Calculated properties

[PBE+D3(BJ)] Sc2F3Br3 (R3): calculated lowest direct bandgap = 3.166 eV
[PET-OMat-S (machine-learned potential)] SnNiAg2 (Pmn2_1): V/N = 17.0 Å3/atom
[LDA] rhombohedral Bi2Se3, ultrathin sheet, 1L: E_vac − E_CBM = 5.35 eV
[HSE06@PBE] scheelite-type ZrSiO4, (001) slab, film thickness 5.3 Å: calculated E_gap = 6.12 eV [experiment: bulk ZrSiO4 (I41/amd): band gap 7.1 eV (estimate from synchrotron-excited luminescence spectra)]
[PBE] Pt2Ir (Immm), (001) slab, film thickness 4.2 Å: γ_surf = 2.01 J m⁻²
[PBE] CdZnMg10O12 (P-1): mean Cd–neighbor distance (6 nearest neighbors) = 2.271 angstrom
[PBEsol] GeSi2N4 (P21/m), (010) surface, 7.4 Å film: calculated E_gap = 0.99 eV
[r2SCAN] Mn2BaP2 (I4/mmm), (101) slab, film thickness 10.8 Å (remark: doubtful: it includes the strain energy of another functional's geometry): γ_surf = 1.01 J m⁻²
[r2SCAN] W3NbTe4Se4, ultrathin sheet: vacuum work function = 5.18 eV
[rev-vdW-DF2] SnGeSeTe (Pmc2_1): lattice parameter a = 4.143 angstrom, unit-cell parameter b = 4.732 angstrom, c-axis length = 11.47 angstrom, ρ = 5.878 g/cc, nearest-neighbor distance averaged over all atoms = 2.728 angstrom, average spacing between neighboring layers = 5.734 angstrom
[vdW-DF-cx] Al2NiRu (P4/mmm): DOS within ~0.2 eV of EF = 0.350 states/eV per atom, avg. Fermi velocity vF = 5.338 10⁵ m/s
[PBE] MoN (P63/mmc), neutral Mo vacancy (site 1 of 2), 32-atom cell: DOS within ~0.4 eV of EF = 0.397 states/eV per atom
[PBE] face-centered cubic Hf, (110) slab, film thickness 18.7 Å: DOS within ~0.2 eV of EF = 1.365 states/eV per atom
[HSE06@PBE] CdHg2Zn3Se6 (Cm), (010) surface, 19.0 Å film: calculated lowest direct bandgap = 1.347 eV
[rev-vdW-DF2] GeBi2Te4 (R3m), ultrathin sheet, 2L (remark: doubtful): vacuum work function = 5.44 eV
[PET-OMAD-S (machine-learned potential)] ZrNbCN (P3m1): V/N = 11.4 Å3/atom
[PBEsol] MgGeP2 (I-42d), (110) slab, film thickness 4.1 Å: E_vac − E_CBM = 4.31 eV
[PBE] SnSeTe, As substituting for Se in a sheet, 25% As (remark: doubtful): vacuum work function = 5.01 eV
[r2SCAN] NbTaLi2O6 (R3): mixing energy relative to LiNbO3 and LiTaO3 in the R3c structure = 2.105 meV atom⁻¹
[WC] SnIn, (010)-oriented film, ~10 Å thick ({110} of the parent cubic lattice), outermost In replaced by Tl (remark: doubtful): DOS within ~0.2 eV of EF = 0.546 states/eV per atom
[LDA] GeSiN2O (P2_1), B_Si center, 16.7% B substitution: calculated width of the largest electronic gap close to EF = 3.733 eV, calculated HOMO-LUMO gap = 0.060 eV
[PBEsol] NbTiBa2O6 (P4/mmm): V/N = 13.1 Å3/atom
[r2SCAN] TiSiO4 (Cmmm), (010) slab, film thickness 12.6 Å: E_vac − E_CBM = 6.48 eV
[PBE] Sn2In3 (C2/m), (110) slab, film thickness 13.8 Å: nearest-neighbor distance averaged over all atoms = 3.079 angstrom, geometric slab thickness excluding atomic radii = 10.90 angstrom, minimum interatomic distance = 3.057 angstrom